formula; symmetry; system; measured; theory; remark; result
monoclinic LuNbO₄; P2/c, no. 13; -; -; SevenNet-l3i5 (machine-learned potential); -; volume 12.0 Å³ per atom
α-TeO₂; -; -; band gap 3.69 eV (powder, 295 K, diffuse reflectance); HSE06@PBE; -; "computed widest gap near the Fermi level 3.907 eV; computed gap between filled and empty levels 3.907 eV"
triclinic ordered CdSe₀.₈₇₅Te₀.₁₂₅; P1, no. 1; neutral vacant cadmium site (Va_Cd) (site 7 of 8), 32-atom supercell, referenced to the pure elements; -; PBE; -; formation energy 3.24 eV
rhombohedral Sn₄As₃; R-3m, no. 166; (10-11) face, 10.6 Å thick film; -; PBE+D3(BJ); -; work function 4.30 eV
Cu2Sb-type MnAlGe; P4/nmm; (100) surface, 9.6 Å film; -; PBEsol; -; magnetic moment 0.74 μB per atom
tetragonal Fe₂CoNi; P4/mmm, no. 123; (110) face, 6.8 Å thick film; -; EAM (force field); -; surface energy 1.76 J/m²
rhombohedral ordered Mg₀.₅Zn₀.₅Se; R3m, no. 160; (11-20) face, 12.2 Å thick film; -; PBEsol; -; ionization energy 5.93 eV
orthorhombic YAlO₃; Imma, no. 74; lanthanum substituting for yttrium (La_Y), 1 out of 8; -; MS2; doubtful: it includes the strain energy of another functional's geometry; substitution energy 0.23 eV
Tl2O; R-3m; sheet, 2 layers; -; PBE+D3(BJ); -; ionization energy 4.68 eV
cubic Li₂AgPb; F-43m, no. 216; -; volume 18.61 Å³/atom (diffraction); PBEsol; -; volume 18.2 Å³ per atom
orthorhombic Ca₃SiO; Imma, no. 74; neutral vacant calcium site (Va_Ca) (11-fold site), 30-site supercell; -; PBEsol; -; "mean outward shift of the defect site's first shell of neighbours 0.087 Å; largest shift of a host atom 0.387 Å"
orthorhombic InSc₂N₃; Immm, no. 71; (001) face, 9.6 Å thick film; -; PBEsol; -; ionization energy 3.80 eV
YSc2N3; C2/m; -; -; PBE; -; "lattice constant a 17.09 Å; lattice constant b 3.289 Å; lattice constant c 5.699 Å"
rhombohedral ordered Tl₂CTe₀.₅Se₀.₂₅S₀.₂₅; R3m, no. 160; -; -; HSEsol; doubtful: it includes the strain energy of another functional's geometry; energy of mixing from Tl4C2TeSe and Tl4C2TeS in the R3m structure 2.039 meV/atom
zircon-type ScPO₄; -; -; a = 6.574, c = 5.791 Å (diffraction), density 3.71 g/cm³ (pretulite, calculated from X-ray cell); PBEsol; -; "lattice constant a 6.585 Å; lattice constant c 5.787 Å; density 3.704 g/cm³; mean distance to the nearest neighbour 1.646 Å; mean distance from P to its 4 nearest neighbours 1.545 Å"
fcc ScH₂; -; (110) face, 5.0 Å thick film; -; r²SCAN; -; surface energy 1.38 J/m²
orthorhombic TiSi₃O₈; C222, no. 21; -; -; PW91; doubtful; hole mass (harmonic mean over directions) 2.761 m_e
monoclinic BiSbTe₃; P2₁/m, no. 11; 2D form, number of layers: 1; -; HSE06@PBE; -; ionization energy 5.30 eV
trigonal ordered In₀.₅Ga₀.₂₅Al₀.₂₅P; P3m1, no. 156; silicon substituting for aluminum (Si_Al), 1 out of 4; -; PET-OMat-S+D3(BJ) (machine-learned potential); -; substitution energy 1.29 eV
monoclinic HfTaTe₄; P2/m, no. 10; iodine substituting for tellurium (I_Te) (next to 1 Hf and 2 Ta), I doping level: 25%; -; rev-vdW-DF2; -; "lattice constant a 6.693 Å; lattice constant b 3.775 Å; lattice constant c 6.851 Å; mean distance from the doped site to its 3 nearest neighbours 2.926 Å; change in volume per atom 2.815 %"
trigonal ordered Sn₀.₅Si₀.₅C; P3m1, no. 156; neutral carbon antisite on the silicon site (C_Si) (site 3 of 3), 36-atom supercell, referenced to the pure elements; -; BLYP; doubtful: it includes the strain energy of another functional's geometry; formation energy 3.91 eV
trigonal ordered CdS₀.₅Se₀.₅; P3m1, no. 156; -; -; PET-OMAD-S+D3(BJ) (machine-learned potential); -; volume 25.6 Å³ per atom
orthorhombic SnO; Pmn2₁, no. 31; -; -; PBE+D3(BJ); doubtful; lattice constant c 3.867 Å
monoclinic HfSSe; P2/m, no. 10; -; -; GLLB-SC; -; electron effective mass 0.50 electron masses
hexagonal KCoNiIn₉; P-6m2, no. 187; -; -; PBE; -; computed band gap 0.00 eV
tetragonal TiTaNbC₃; I4mm, no. 107; neutral vacant carbon site (Va_C) (next to 1 Nb, 4 Ta and 1 Ti), 30-atom supercell, referenced to the pure elements; -; PET-OMAD-S (machine-learned potential); -; formation energy 0.66 eV
monoclinic NaAgH₂F₄; C2/m, no. 12; (010) face, 7.0 Å thick film; -; HSEsol; -; electron affinity 2.59 eV
monoclinic NbVO₅; Cm, no. 8; (010) face, 3.7 Å thick film; -; r²SCAN; -; electron affinity 4.52 eV
rhombohedral WSiC₂; R3m, no. 160; gallium substituting for silicon (Ga_Si), 1 out of 7; -; PBE; doubtful: it includes the strain energy of another functional's geometry; substitution energy 0.98 eV
tetragonal ordered ZnSe₀.₅S₀.₅; P-4m2, no. 115; neutral interstitial lithium atom (Liᵢ), +2% biaxial (001) strain, 32-atom supercell, elemental reference states; -; PBEsol; -; formation energy 0.58 eV
orthorhombic ordered Mo₀.₂₅W₀.₇₅S₂; Imm2, no. 44; neutral vacant sulfur site (Va_S) (site 2 of 4), 24-atom supercell, referenced to the pure elements; -; PBE+D3(BJ); -; formation energy 3.48 eV
AlInN2; P4/mmm; (110) surface, 6.6 Å film; -; PBEsol; -; ionization energy 3.72 eV